When wurtzite GaP (P63mc) is calculated with DFT (PBE), the computed minimum vertical band gap is 1.284 eV. When GaP (wurtzite, P63mc) is measured, the band gap is 2.13 eV (nanostructure, 4 K).